- CsCl-type HgMn, +3% biaxial strain in the (111) plane, other dimensions held: PBE DOS within ~0.4 eV of E$_{F}$ 0.634 states/eV per atom, largest local spin magnetic moment μ$_{spin}$ 3.915 Bohr magnetons, average in-plane stress (σ$_{xx}$ + σ$_{yy}$)/2 (tensile > 0) 4.655 GPa; vs lab value: unstrained HgMn (Pm-3m): ordered moment 3.7 μB (powder, for Mn, neutron diffraction)
- GeN$_{4}$Si$_{2}$ in Pm: LDA conduction-band effective mass 0.42 m0
- Zr2HfCN2 in I4/mmm: PBEsol basal-plane resistivity scaling figure of merit (ρ$_{0λ}$) 8.966 10⁻¹⁶ Ω m², c-axis resistivity–mean free path product 12.66 10⁻¹⁶ Ω m², Poisson's ratio from the Hill-averaged bulk and shear moduli 0.222, longitudinal acoustic velocity (polycrystalline average) 7.378 km/s, polycrystalline transverse sound velocity 4.412 km/s, Debye temperature Θ$_{D}$ from the average sound velocity 635.7 K
- Co3TeF12 in I4/mmm: PBE+U magnetization M 0.31 μB per atom
- Ge$_{3}$N$_{8}$Sn$_{3}$ in Pm, +2.25% biaxial strain in the (100) plane, other dimensions held: SevenNet-l3i5+D3(BJ) (machine-learned potential) E$_{strain}$ 11.21 meV atom⁻¹, average in-plane stress (σ$_{xx}$ + σ$_{yy}$)/2 (tensile > 0) 5.583 GPa
- HfN$_{2}$Ti in P4/mmm: PBE DOS within ~0.2 eV of E$_{F}$ 0.403 states/eV per atom, average v$_{F}$ 7.414 10⁵ m/s
- GeSi$_{2}$Sn in P3m1, -1.5% biaxial strain in the (0001) plane: rVV10 volume 24.4 Å³/atom
- Hf2SC MAX phase in P63/mmc: PBE DOS within ~0.2 eV of E$_{F}$ 0.172 states/eV per atom
- IrSiTi in Pnma, +3.6% uniaxial strain along [010], other dimensions held: PBEsol DOS within ~0.4 eV of E$_{F}$ 0.670 states/eV per atom, E$_{strain}$ 18.40 meV atom⁻¹, uniaxial tensile stress (negative in compression) 11.36 GPa
- MnFe2Ni9 in P4/mmm, +1.6% biaxial strain in the (001) plane, other dimensions held: PBEsol average nearest-neighbor distance 2.478 Å, distance from manganese to the closest atom in its first coordination shell 2.511 Å, distance from Mn to its farthest first-shell neighbor 2.515 Å
- LaS$_{3}$Sc in Pnma, -0.75% biaxial strain in the (010) plane: PBEsol conduction-band effective mass 0.85 m0
- β1-AlCu$_{3}$ in Fm$\bar{3}$m: LDA volume 11.6 Å³/atom
- HfN$_{2}$Zr in P$\bar{6}$m2, +2.4% biaxial strain in the (0001) plane, other dimensions held: LDA (remark: doubtful) average v$_{F}$ 4.502 10⁵ m/s
- Gd2Mn12As7 in P-6: PBE+U lattice constant a 9.906 Å, unit cell dimension c 3.658 Å
- GeMgSi in R3m: PET-OMAD-S (machine-learned potential) elastic modulus C$_{44}$ 28.87 GPa, Poisson's ratio from the Hill-averaged bulk and shear moduli 0.264, longitudinal acoustic velocity (polycrystalline average) 5.474 km/s, polycrystalline transverse sound velocity 3.101 km/s, Debye temperature Θ$_{D}$ from the average sound velocity 380.6 K
- S$_{2}$Ta$_{3}$ in Aem2, -3% biaxial strain in the (100) plane: PBE lattice constant a 7.651 Å, lattice constant b 16.87 Å, unit cell dimension c 5.478 Å, density 11.41 g/cm^3, average nearest-neighbor distance 2.460 Å, distance from sulfur to the closest atom in its first coordination shell 2.407 Å; vs lab value: S2Ta3 (Aem2): a = 7.478, b = 17.222, c = 5.605 Å (diffraction, on the paper's own axes)
- defect chalcopyrite cadmium gallium sulfide in I$\bar{4}$: PBEsol Voigt–Reuss–Hill shear modulus 22.67 GPa, VRH Young's modulus 57.36 GPa, elastic modulus C$_{11}$ 59.42 GPa, elastic modulus C$_{12}$ 26.80 GPa, elastic modulus C$_{13}$ 34.14 GPa
- CrO$_{6}$W in Cmm2: PET-OMAD-S (machine-learned potential) volume 13.0 Å³/atom
- FePd in C2/m: EAM (force field) compression modulus 177 GPa
- I$_{6}$PbSnTl$_{2}$ in P4/m: optB88-vdW volume 46.7 Å³/atom
- AuCs$_{2}$F$_{6}$Pd in Fm$\bar{3}$m: PBE formation energy -1.76 eV atom⁻¹
- cesium hexachlorostannate(IV) in Fm$\bar{3}$m: MACE-MPA-0+D3(BJ) (machine-learned potential) volume 31.2 Å³/atom; vs lab value: volume 30.97 Å³/atom (diffraction)
- Al$_{7}$Pt$_{3}$ in Im$\bar{3}$m, -1% biaxial strain in the (110) plane: PET-MAD-S 1.6 (machine-learned potential) E$_{strain}$ 2.018 meV atom⁻¹, average in-plane stress (σ$_{xx}$ + σ$_{yy}$)/2 (tensile > 0) -1.919 GPa
- Bi$_{2}$SbScTe$_{6}$ in R3m: r2SCAN+rVV10 (remark: doubtful: it includes the strain energy of another functional's geometry) formation energy -0.51 eV atom⁻¹
- molybdenum(IV) selenide, 2D slab, +1% biaxial strain in its plane: RPBE (remark: without LO-TO splitting) maximum zone-center phonon frequency (no LO-TO splitting) 327 1/cm
- O$_{8}$SiSn$_{3}$ in Cmmm: PBE density 6.242 g/cm^3, average nearest-neighbor distance 1.928 Å, lattice constant a 6.607 Å, lattice constant b 6.622 Å, unit cell dimension c 6.229 Å
- 3C-carborundum in F$\bar{4}$3m: GW (G₀W₀@PBE) calculated lowest direct bandgap 5.606 eV; vs lab value: smallest direct gap 6.0 eV (3C, 298 K)
- δ-TaN in Fm-3m: PBE (remark: without LO-TO splitting) maximum zone-center phonon frequency (no LO-TO splitting) 389 1/cm
- cinnabar-type mercuric selenide in P3$_{2}$21, +1% biaxial strain in the (0001) plane, other dimensions held: PBE+D3(BJ) calculated lowest direct bandgap 0.707 eV; vs lab value: unstrained HgSe (F-43m): band gap 0.0 eV (zero-gap material)
- Na$_{2}$NiO$_{2}$ in Immm: PBE volume 12.6 Å³/atom; vs lab value: Na2NiO2 (Cmc21): volume 11.84 Å³/atom (diffraction)
- ClCsHK in P4mm, -1.2% uniaxial strain along [001]: PBEsol conduction-band effective mass 0.82 m0
- ZrSF2 in P4/mmm: r2SCAN elastic modulus C$_{33}$ 324.3 GPa, elastic modulus C$_{44}$ 22.97 GPa, Poisson's ratio from the Hill-averaged bulk and shear moduli 0.302, longitudinal acoustic velocity (polycrystalline average) 7.000 km/s, polycrystalline transverse sound velocity 3.725 km/s, Debye temperature Θ$_{D}$ from the average sound velocity 447.3 K